First-principles data

| crystal | space group | system | measured | method | result |
|---|---|---|---|---|---|
| Al3P2As | P3m1 | under biaxial strain of +0.75% in the (0001) plane | - | LDA+SOC | calculated lowest direct band-gap energy E_dir 2.138 eV |
| cubic perovskite CsYbCl3 | Pm-3m | - | - | r2SCANh | calculated lowest direct band-gap energy E_dir 2.310 eV |
| ScAlO3 (scandium aluminate) | P21/m | under biaxial strain of -3% in the (100) plane | - | SCAN0 | calculated lowest direct band-gap energy E_dir 8.067 eV |
| powellite (calcium molybdate) | - | (110) plane strained biaxially by +3%, remaining dimensions unchanged | unstrained CaMoO4 (I41/a): band gap 4.76 eV (single crystal, optical absorption edge) | LDA | calculated lowest direct band-gap energy E_dir 3.226 eV |
| α-cristobalite silicon dioxide | P41212 | under biaxial strain of -1% in the (110) plane | unstrained SiO2 (P42/mnm): optical gap 8.75 eV (single crystal, 290 K, optical absorption threshold) | HSE06 | calculated lowest direct band-gap energy E_dir 7.442 eV; strain energy per atom 0.438 meV/atom; average in-plane stress (tensile positive) -0.469 GPa |
| 3R-WS2 | R3m | -2.4% uniaxial strain along [1-100] | unstrained WS2 (3R, R3m): smallest direct gap 2.06 eV (77 K, A exciton transition energy, exciton binding not added) | optB88-vdW | calculated lowest direct band-gap energy E_dir 1.970 eV |
| Sr4PBiO | I4mm | - | - | r2SCAN | calculated lowest direct band-gap energy E_dir 1.475 eV |
| Rb2SeI4 | I4/mmm | - | - | AK13 | calculated lowest direct band-gap energy E_dir 2.160 eV |
| ZrOSe | P4/nmm | on the lattice of ZrOS | - | MN15 | calculated lowest direct band-gap energy E_dir 2.575 eV |
| Li2Bi2O2SSe | P4mm | - | - | HSE06 | calculated lowest direct band-gap energy E_dir 2.323 eV |
| AgGa2S3I | Cm | - | - | DD-r2SCANH | calculated lowest direct band-gap energy E_dir 2.707 eV |
| SbRhF6 | R-3 | - | - | HISS | calculated lowest direct band-gap energy E_dir 4.072 eV |
| Pb3ZnS2Se2 | R3m | - | - | MN15-L | calculated lowest direct band-gap energy E_dir 0.734 eV |
| In4Se3S | R3m | +1% uniaxial strain parallel to [11-20] | - | HSE06+D3(BJ) | calculated lowest direct band-gap energy E_dir 1.177 eV; strain energy per atom 0.538 meV/atom; uniaxial stress (tension positive) 0.626 GPa |
| SnHfSi2O8 | Cmmm | - | - | HSEsol | calculated lowest direct band-gap energy E_dir 4.653 eV |
| PbBiO2F | P21/m | +1.5% uniaxial strain along [001], other dimensions held | - | DD-r2SCANH | calculated lowest direct band-gap energy E_dir 4.229 eV |